DFT results

| Compound | Space group | Case | measured | Method | Remark | Heat of formation [eV atom⁻¹] |
|---|---|---|---|---|---|---|
| W3MoGe2Si6 | C2/m, No. 12 | - | - | r²SCAN | - | -0.2 |
| HgMnS2 | P3m1 | - | - | PBEsol | doubtful: it includes the strain energy of another functional's geometry | -0.3 |
| langasite-type Sr3Al3Si2TaO14 | - | - | - | PBE | doubtful: it includes the strain energy of another functional's geometry | -3.1 |
| Ti4GaAl3 | Cmmm, No. 65 | - | - | revTPSS | doubtful: it includes the strain energy of another functional's geometry | -0.5 |
| Sn2Si3C5 | R3m, No. 160 | - | - | r²SCAN | doubtful: it includes the strain energy of another functional's geometry | 0.7 |
| PbZnTe2 | P3m1 | - | - | r²SCAN | doubtful: it includes the strain energy of another functional's geometry | -0.4 |
| MgCoO2 | R-3m, No. 166 | - | - | PBEsol | - | -1.7 |
| Ga2PBr | P3m1, No. 156 | - | - | PBE | doubtful: it includes the strain energy of another functional's geometry | -0.2 |
| TiCoGa5 | P4/mmm, No. 123 | - | - | LDA | doubtful: it includes the strain energy of another functional's geometry | -0.4 |
| Heusler FeCo2Ge | Fm-3m | - | formation enthalpy -46.39 kJ/mol (powder, 298 K, high-temperature direct synthesis calorimetry) | vdW-DF-cx | doubtful: it includes the strain energy of another functional's geometry | -0.1 |
| Hg3SeTe2 | C222, No. 21 | - | - | TPSS | doubtful: it includes the strain energy of another functional's geometry | -0.1 |
| MgCuO2 | P4mm, No. 99 | - | - | LDA | doubtful | -1.5 |
| VPtS2Se2 | P-3m1 | - | - | PBE | doubtful: it includes the strain energy of another functional's geometry | -0.5 |
| SnGe2Sb2S6 | R3m, No. 160 | - | - | optB88-vdW | doubtful: the reference from which the result counts may be unsound | -0.4 |
| AlB3N2P2 | P-6m2, No. 187 | - | - | r2SCAN+rVV10 | doubtful: it includes the strain energy of another functional's geometry | -0.2 |
| Sn2TeSe | Pmc21, No. 26 | - | - | PET-OMAD-S (machine-learned potential) | doubtful: it includes the strain energy of another functional's geometry | -0.3 |
| Al2SeS | - | 2D sheet | - | PBEsol | - | -0.8 |
| PdCoSi | Pm | - | - | SevenNet-0 (machine-learned potential) | - | -0.5 |
| YSc2AlN4 | R3m, No. 160 | - | - | PBE | - | -1.5 |
| CaSrHf2O6 | Pmm2, No. 25 | - | - | PBE | - | -3.3 |
| Ag2CuSn | Pm, No. 6 | - | - | PBE | - | 0.0 |
| MgFe2P | Pnma, No. 62 | - | - | PBE | - | -0.3 |
| Sb4SSe3I4 | Pm, No. 6 | - | - | LDA | doubtful: it includes the strain energy of another functional's geometry | -0.5 |
| Ta2WMoSe8 | P3m1, No. 156 | - | - | LDA | doubtful: it includes the strain energy of another functional's geometry | -0.7 |
| Zr4Al2CN | P-3m1 | - | - | PET-OMat-S (machine-learned potential) | - | -0.9 |
| VW4Si10 | I4/mmm, No. 139 | - | - | PET-OMAD-S (machine-learned potential) | - | -0.5 |
| CrFePd6 | I4mm | - | - | PBEsol | doubtful: it includes the strain energy of another functional's geometry | 0.0 |
| AgNiAsCl | R3m, No. 160 | - | - | MACE-MPA-0 (machine-learned potential) | - | -0.2 |
| PdCoOSe | R3m, No. 160 | - | - | r²SCAN | doubtful: it includes the strain energy of another functional's geometry | -0.4 |
| Mo2S2SeTe | P3m1, No. 156 | - | - | PBE | doubtful: it includes the strain energy of another functional's geometry | -0.6 |
| HgCd3S2Te2 | P3m1, No. 156 | - | - | rev-vdW-DF2 | - | -0.5 |
| MnV2O6 | C2/m | - | formation enthalpy -2.303 eV/atom (298 K, calorimetry) | PBEsol | - | -2.2 |